According to HSEsol, Tl2Hg3S4 (thallium mercury sulfide) (space group C2/c, monoclinic) has a formation energy per atom of -0.29 eV atom⁻¹.
According to rVV10, Ag2PdO2 (silver palladium oxide) (space group Immm, orthorhombic) has a V/N of 14.3 Å³ per atom. In the lab, it shows a volume of 13.56 Å³/atom (diffraction).